Simulation summary

At the GGA-PBEsol level, Cd3ZnS3Se [Imm2] shows a calculated density of 4.993 g/cm^3, an average nearest-neighbor distance ⟨dNN⟩ of 2.424 Å, a lattice parameter a of 8.148 Å, a unit cell dimension b of 8.173 Å and a lattice parameter c of 11.54 Å. According to SevenNet-0 (machine-learned potential), SnSi5C3Ge3 [P3m1] (remark: doubtful: it relaxed to a cell whose proportions differ from the given one's by over 8%) has an E_f of 0.29 eV per atom. According to GGA-PBEsol, Sc2Ge2Te5 [P-3m1] has a computed bandgap energy of 0.61 eV. According to LDA, cubic HfO2 [Fm-3m] (remark: doubtful) has a cell volume per atom of 10.3 Å³ per atom. When it is measured, the volume is 11.15 Å³/atom (diffraction). At the PET-OMAD-S (machine-learned potential) level, ZrTiTa2Ir4Si4 [Pm] (-2% biaxial strain in the (001) plane) shows a total energy per atom referenced to zero strain of 14.19 meV/atom and an average of the two in-plane principal stresses (tension taken as positive) of -7.816 GPa. According to GGA-PBE, CuGaCr2Se6 [R3] has a magnetic moment of 0.44 μ_B/atom. At the optB86b-vdW level, Mo2RuCo [P4/mmm] (on the lattice of Ta2RuCo) shows a magnetic moment of 0.54 μ_B/atom. According to GGA-PBEsol, ZrSi5N8 [Pm] has a cell volume per atom of 11.5 Å³ per atom. At the HSE level, BeCdHgSe3 [P3m1] shows a computed bandgap energy of 1.16 eV. According to GGA-PBE, ScGa2AlO6 [R3] (-3% biaxial strain in the (0001) plane) has a relative change in the (0001) interplanar spacing of 2.258 %. At the MACE-MPA-0 (machine-learned potential) level, MoGeNi [I4mm] shows an E_f of -0.01 eV per atom. At the GGA-PBE level, Zr3N2O3 [Cmc21] shows a computed Eg^dir of 2.857 eV. At the PET-MAD-S 1.6+D3(BJ) (machine-learned potential) level, BiSbSe3 [Cm] shows a bulk modulus of 36 GPa. According to r²SCAN, WMoS6 [P21] has an effective mass of electrons of 0.73 m_0. According to SevenNet-l3i5 (machine-learned potential), In3P2Sb [I-4m2] (at 4.5 GPa) has a lowest optical phonon frequency at Γ (imaginary shown as negative) of 45.32 cm⁻¹. At the r²SCAN level, HfTa3O8 [C2/m] shows an E_f of -3.04 eV per atom. At the PET-OMAD-S (machine-learned potential) level, TaVC2 [P-6m2] shows an elastic tensor component C44 of 109.5 GPa, a VRH Poisson's ratio of 0.298, a longitudinal acoustic velocity (polycrystalline average) of 6.883 km/s, an aggregate shear-wave velocity VS of 3.693 km/s and a Debye temperature ΘD from the average sound velocity of 573.5 K. At the GGA-PBEsol level, SnC2O6 [C2] shows a calculated density of 4.456 g/cm^3, an average nearest-neighbor distance ⟨dNN⟩ of 1.446 Å, a lattice parameter a of 8.640 Å, a unit cell dimension b of 4.081 Å, a lattice parameter c of 5.048 Å and an interaxial angle β in the conventional cell of 91.24 deg. At the GGA-PBEsol level, MnCoNi2 [Pmm2] shows a longest Ni bond length in the first coordination shell of 2.490 Å. At the r²SCAN level, Zr2GeSi3 [C2] (remark: doubtful: it includes the strain energy of another functional's geometry) shows an E_f of -0.51 eV per atom. According to HSE06@PBE, BaZrO3 [I4/mcm] (-1% uniaxial strain along [001]) has a computed Eg^dir of 5.085 eV. When unstrained BaZrO3 (cubic perovskite, Pm-3m) is measured, the smallest direct gap is 5.3 eV (Γ-Γ). According to GGA-PBE, HfSi2 [Fm-3m] (remark: doubtful: it includes the strain energy of another functional's geometry) has an E_f of 0.25 eV per atom. According to PBE+D3(BJ), CdHgZnTe3 [P3m1] has an E_f of -0.19 eV per atom. At the HSE level, vacancy-ordered double perovskite Cs2SnI6 (+1% uniaxial strain along [001]) shows a computed bandgap energy of 0.70 eV.